Calculated properties

With PBEsol, we obtain for cubic BaF2 (started as fluorite) (remark: without LO-TO splitting) a highest optical phonon frequency at Γ of 241 cm⁻¹. Experimentally, it has a highest zone-centre phonon of 240.9 cm⁻¹ (fluorite, single crystal, 300 K, Raman spectroscopy).

With CHGNet 0.3.0 (machine-learned potential), we obtain for Sr3CaS4 (space group P4/mmm, No. 123) (-1.5% biaxial strain in the (100) plane) a cell volume per atom of 27 A^3/atom.

With HSE06, we obtain for La4Ga2Al (space group R-3m) a lowest Γ-point phonon frequency excluding acoustic modes (imaginary reported as negative) of 55.71 cm⁻¹.

Calculations on GaYSc6O12 (space group R-3, No. 148) with LDA (remark: doubtful: it includes the strain energy of another functional's geometry) yield a heat of formation of -3.7 eV per atom.

With SevenNet-l3i5 (machine-learned potential), we obtain for AlIn4PSb4 (space group R3m, No. 160) a lowest Γ-point phonon frequency excluding acoustic modes (imaginary reported as negative) of 22.41 cm⁻¹.

Calculations on CdAgLaSb2 (space group P3m1, No. 156) with HSE06 yield a cell volume per atom of 29 A^3/atom.

Calculations on AuAgPd2Sc2 (space group Amm2, No. 38) with MS-PBEl yield a D(E) averaged from about 0.2 eV below to about 0.2 eV above E_F of 0.579 states/eV per atom.

Calculations on AlSb (space group F-43m) (-1.2% biaxial strain in the (001) plane) with r²SCAN yield a theoretical bandgap energy of 1.4 eV. Measurements on unstrained AlSb (sphalerite, F-43m) find a band gap of 1.6 eV (298 K).